{"formula": "C₃Cl₃N₃", "sg": "C2/c", "case": "external pressure of 2 GPa", "xc": "HSE06+D3", "atomic volume [Å3/atom]": 16, "experiment": "C3Cl3N3 (Pmmn) at ambient pressure: volume 21.63 Å³/atom (diffraction)"}
{"formula": "CaLaZn", "sg": "I4mm", "case": "+1.6% uniaxial strain along [100]", "xc": "PBEsol", "atomic volume [Å3/atom]": 29}
{"formula": "Zn₃Pt₅", "sg": "Cmmm", "xc": "PBEsol", "atomic volume [Å3/atom]": 14}
{"formula": "BeCuGaSe3", "sg": "Cc", "xc": "MACE-MPA-0+D3(BJ) (machine-learned potential)", "atomic volume [Å3/atom]": 20}
{"formula": "CoRhZr₄", "sg": "I422", "xc": "PBEsol", "atomic volume [Å3/atom]": 18}
{"formula": "VS", "sg": "Pnma", "case": "+0.8% uniaxial strain along [100]", "xc": "PBEsol", "atomic volume [Å3/atom]": 13, "experiment": "unstrained VS (Pnma): volume 14.11 Å³/atom (diffraction)"}
{"formula": "cubic perovskite strontium metasilicate", "xc": "r²SCAN0", "atomic volume [Å3/atom]": 10, "experiment": "SrSiO3 (C2/c): volume 14.87 Å³/atom (293 K, diffraction)"}
{"formula": "Au3Cd", "sg": "I4/mmm", "case": "-2% uniaxial strain along [110]", "xc": "PBEsol", "atomic volume [Å3/atom]": 17, "experiment": "unstrained Au3Cd (P4/mmm): volume 17.46 Å³/atom (diffraction)"}